Computed values

Within r²SCAN, the (010) PtIrZr2Si2 surface (Pmn21) (13.1 Å film) is found to have a surface energy of 2.46 J/m².
SnPdAuAg (P3m1) was studied in r²SCAN, where its formation energy equals -0.04 eV per atom.
Within HSE06, Au_Cu in Cu2MgSiSe4 (Pmn21) (1 in 8) is found to have a lattice constant a of 7.997 Å, a lattice constant b of 6.890 Å, a lattice constant c of 6.557 Å, a mean distance from the doped site to its 4 nearest neighbours of 2.686 Å and a change in volume per atom of 1.267 %.
Within PBEsol, the (001) Sn4Al surface (Ccce) (9.9 Å film) is found to have a mean distance to the nearest neighbour of 2.844 Å, a distance between the film's outermost nuclei of 8.481 Å and a shortest distance between two atoms of 2.758 Å.
the (10-10) InAg2ScO4 surface (P-3m1) (5.6 Å film) was studied in HSE06, where its computed band gap equals 2.16 eV.
Pb_Mn in CsCl-type MnNi (1 in 16) was studied in r2SCAN+rVV10, where its substitution energy equals 1.90 eV.
Ag3PO4 (R3c) was studied in r²SCAN, where its volume equals 13.6 Å³ per atom. As measured, Ag3PO4 (P-43n) has a volume of 13.68 Å³/atom (diffraction).
Within r²SCAN, H substituting for N in Ca4Pd2N (I4/mmm) (1 in 5) is found to have a density of states within about 0.4 eV of the Fermi level of 0.434 states/eV per atom.
RhCo5Mo2 (Amm2) was studied in r²SCAN (remark: doubtful: it includes the strain energy of another functional's geometry), where its energy of mixing from MoCo3 and MoRh3 in the P63/mmc structure equals 13.82 meV/atom.
Within r2SCAN+SOC, Sn_Zn in GaZn2Ir2 (P4/mbm) (1 in 12) is found to have a density of states within about 0.4 eV of the Fermi level of 0.313 states/eV per atom.
Within r2SCAN+D3(BJ), Sn2Ti2ZrHfS12 (P1) is found to have a volume of 21.7 Å³ per atom.
A (100) thin film of MgCaSb2 (about 9 Å thick ({100} on the underlying tetragonal axes), with Cd for the outermost Mg) was studied in HSE06, where its electron affinity equals 3.76 eV.
Within r²SCAN, Au substituting for Ru in Nb6RuIn (Pm-3) (1 in 4) is found to have a substitution energy of 0.48 eV.
Within HSE06, a neutral Ge-on-Ni antisite in SrNiGe2 (R-3m) (32-atom cell, from the pure elements) (remark: doubtful: it includes the strain energy of another functional's geometry) is found to have a formation energy of 1.61 eV.
Within HISS, Ga3Rh2Ru (P4/mmm) is found to have a computed band gap of 0.00 eV.
Within PBEsol, a vanadium atom occupying a cobalt lattice site in full-Heusler AlFeCo2 (1 in 16) (remark: doubtful) is found to have a lattice constant a of 5.641 Å, a mean distance from the doped site to its 8 nearest neighbours of 2.478 Å and a change in volume per atom of 0.768 %.
Within N12, a freestanding sheet of Pd2CrO6 (C2/m) (2 layers) is found to have a magnetic moment of 0.22 μB per atom.
V_Sn^{0} in SnAl4Y (F-43m) (48-atom cell, from the pure elements) was studied in r2SCAN+SOC, where its formation energy equals 0.86 eV.
Within MACE-MPA-0 (machine-learned potential), RhMn4Ta5 (P4/mmm) is found to have a formation energy of -0.29 eV per atom.
the (10-10) In3NiRh2Y3 surface (P-62m) (19.3 Å film) was studied in PBEsol, where its work function equals 3.37 eV.
Within r²SCAN, Al_B (7-fold site) in FeB4 (P63/mmc) (1 in 32) (remark: doubtful) is found to have a substitution energy of 1.77 eV.
Within PBEsol, the (100) PtK2Sb2 surface (Cmcm) (13.8 Å film) is found to have an electron affinity of 2.54 eV.
A sheet of InGaSe2 (P3m1) (3 layers) was studied in r2SCAN+D3(BJ), where its mean distance to the nearest neighbour equals 2.555 Å, its height between the outermost atoms equals 21.58 Å and its mean spacing of the layers equals 8.257 Å.
Within PBEsol, C_N^{0} (next to 2 Cr and 4 Ti) in CrTi4CN4 (C2/m) (30-atom cell, from the pure elements) (remark: not the ground state) is found to have a formation energy of 1.56 eV.